Bi4O7 (P21)
functional: r²SCAN+rVV10
mean atomic volume: 15.2 A^3/atom
lab value: Bi4O7 (P-1): volume = 15.47 Å³/atom (diffraction)

Al4Ru3Li (No. 47)
functional: DFT-r2SCAN
magnetic moment: 0.00 μ_B/atom

LiYPd2As2 (P-3m1)
functional: DFT-r2SCAN
unscreened plasma frequency ωp from the r²SCAN functional: 5.04 eV
300 K resistivity of 8-nm-wide square nanowires calculated with the r²SCAN functional: 43.4 μΩ·cm
r2SCAN electron-phonon resistivity at 77 K in the Ziman approximation: 6.14 μΩ·cm
phonon-limited (1/ρ)(dρ/dT) at T = 300 K: 0.35 % per K
Drude relaxation time at 300 K (r2SCAN): 6.2 fs
r2SCAN electrical resistivity anisotropy ratio (max/min): 1.16

CoSn-type InNi
functional: DFT-PBEsol
ρ(300 K): 8.1 μΩ·cm

SnNa5 (No. 216)
functional: r²SCAN, for the best-conducting or the mean polarisation
remark: above a zero of ε1 at 0.66 eV that is too damped to count
Epl of the lowest plasmon mode (best-conducting or average polarization): 8.29 eV

AgLiO2 (No. 62)
functional: r²SCAN+rVV10
mean atomic volume: 11.7 A^3/atom

Y2CaTe3 (No. 71), wavelength: 633, thickness: 200
functional: DFT-PBEsol
plasma energy (minimum over polarisation directions): 3.76 eV
intermediate principal plasma energy normalized to the largest: 1
photon-energy span of the optically clear window above the lowest-lying plasmon mode: 0.00 eV
reflectance at 633 nm: 14 %
−ε1/ε2 at 633 nm: 0.00
L*: 49

Sr2HfZrO6 (P21/m)
functional: DFT-r2SCAN
formation energy from the elements: -3.62 eV/atom